Calculated properties

When Ti₅C₃O₂ in R3̄m is calculated with r2SCAN+rVV10, the volume is 10.0 Å³ per atom. When LiSbS₂ in Pna2₁ is calculated with r2SCAN+rVV10, the volume is 20.5 Å³ per atom. We ran rev-vdW-DF2 on PtTeSe in P3m1 and found that its volume is 22.6 Å³ per atom. When OsCaSi in P4/nmm is calculated with r²SCAN, the volume is 20.2 Å³ per atom. We ran r2SCAN+rVV10 on Cd₃BaLiP₃ in R3m and found that its volume is 22.9 Å³ per atom. We ran r2SCAN+rVV10 on LiMo2Te4F in P63/mmc and found that its volume is 22.7 Å³ per atom. When Zn₂SiO₄ in I4̄ is calculated with r²SCAN, the volume is 12.1 Å³ per atom. Experimentally, Zn2SiO4 (R-3) has a volume of 12.46 Å³/atom (diffraction). We ran r2SCAN+rVV10 on CuCsS in Cmcm and found that its volume is 32.6 Å³ per atom. When InHgMg₄ in Pmmm is calculated with r²SCAN, the volume is 21.7 Å³ per atom. We ran GGA-PBEsol on Zr₃N₂ in Immm and found that its volume is 14.3 Å³ per atom. When SrMnAsF in P4/nmm is calculated with r²SCAN, the volume is 19.4 Å³ per atom. When Pt₃PdHgS₅ in C2 is calculated with r2SCAN+rVV10, the volume is 19.4 Å³ per atom.